Calculated properties

SevenNet-l3i5 (machine-learned potential) run on Cd₃Zn₃S₂Se₄ (Cm) finished: average volume per atom = 26 Å^3/atom
HISS+SOC run on Rb₂InLaI₆ (R3), external pressure of 1 GPa finished: average volume per atom = 47 Å^3/atom
LDA run on Ca₂Ga₃Al (Cm) finished: average volume per atom = 20 Å^3/atom
PBEsol run on CaSnO3 (Cmcm) finished: average volume per atom = 12 Å^3/atom; vs measured: CaSnO3 (Pm-3m): volume = 10.97 Å³/atom (diffraction)
HISS run on Ti₃O₄ (I4/mmm) finished: average volume per atom = 10 Å^3/atom
MS0 run on Sc₂GaAlN₄ (C2/m), external pressure of 8 GPa finished: average volume per atom = 10 Å^3/atom
HSEsol run on AgLa₂Y (P4/mmm) finished: average volume per atom = 30 Å^3/atom
rVV10 run on Sc₆S₂Se₂Te₅ (C2/m) finished: average volume per atom = 28 Å^3/atom
r²SCAN run on MgCdInBi (Pmmm), uniaxial [001] strain of -2.4% finished: average volume per atom = 25 Å^3/atom
r2SCAN+D3(BJ) run on TiO₂ (P3̄m1) finished: average volume per atom = 12 Å^3/atom; vs measured: TiO2 (P42/mnm): volume = 10.38 Å³/atom (diffraction)
r2SCAN+SOC run on Rb₃K₃Hg₃Te₂Se (Imm2), external pressure of 4 GPa finished: average volume per atom = 31 Å^3/atom
r²SCAN run on TiAuZn (P4mm) finished: average volume per atom = 16 Å^3/atom
SOGGA run on CaZn2O3 (P31m) finished: average volume per atom = 13 Å^3/atom
LDA run on InGaSe₂I₂ (P1) finished: average volume per atom = 31 Å^3/atom
SevenNet-0 (machine-learned potential) run on MgY₂ScN (P4/mmm) finished: average volume per atom = 22 Å^3/atom
mBEEF run on AlW2Mo5 (I4/mmm) finished: average volume per atom = 15 Å^3/atom
N12 run on SrMg₂PtSn (Fmm2) finished: average volume per atom = 24 Å^3/atom
r2SCAN+D3(BJ) run on ZnBi₂Te (R3m) finished: average volume per atom = 34 Å^3/atom
r²SCAN run on ScY₂AlN₄ (R3̄m) finished: average volume per atom = 12 Å^3/atom
optB88-vdW run on CaCo₂SiP (I4mm) finished: average volume per atom = 15 Å^3/atom
PET-MAD-S 1.6 (machine-learned potential) run on RbNa₂H₃ (Immm), uniaxial [001] strain of -0.75% finished: average volume per atom = 18 Å^3/atom
PBEsol run on ScInBiO₂ (I4mm) finished: average volume per atom = 18 Å^3/atom
r²SCAN run on Sr₂AuAs (Fm3̄m) finished: average volume per atom = 28 Å^3/atom
B1WC run on ilmenite MgTiO₃ finished: average volume per atom = 10 Å^3/atom; vs measured: volume = 10.25 Å³/atom (diffraction)
rev-vdW-DF2 run on 4H-SnS₂, external pressure of 4.5 GPa finished: average volume per atom = 21 Å^3/atom
r²SCAN run on HIrSSe (R3m) finished: average volume per atom = 19 Å^3/atom
BEEF-vdW run on LaCuGa₂Al (I4̄m2) finished: average volume per atom = 20 Å^3/atom
r²SCAN run on KSrTlCl₆ (P312) finished: average volume per atom = 33 Å^3/atom
PBEsol run on InGa₃P₃As (R3m) finished: average volume per atom = 22 Å^3/atom
MS-PBEl run on ZrZnIn₂ (P4/mmm), external pressure of 1.5 GPa finished: average volume per atom = 20 Å^3/atom
r2SCAN+rVV10 run on kesterite Cu₂CdGeS₄ (I4̄) finished: average volume per atom = 20 Å^3/atom; vs measured: Cu2CdGeS4 (Pmn21): volume = 19.85 Å³/atom (diffraction)
r²SCAN run on Li₃NbO₄ (I4/mmm), external pressure of 3 GPa finished: average volume per atom = 9 Å^3/atom; vs measured: Li3NbO4 (C2/m) at ambient pressure: volume = 9.48 Å³/atom (300 K, diffraction)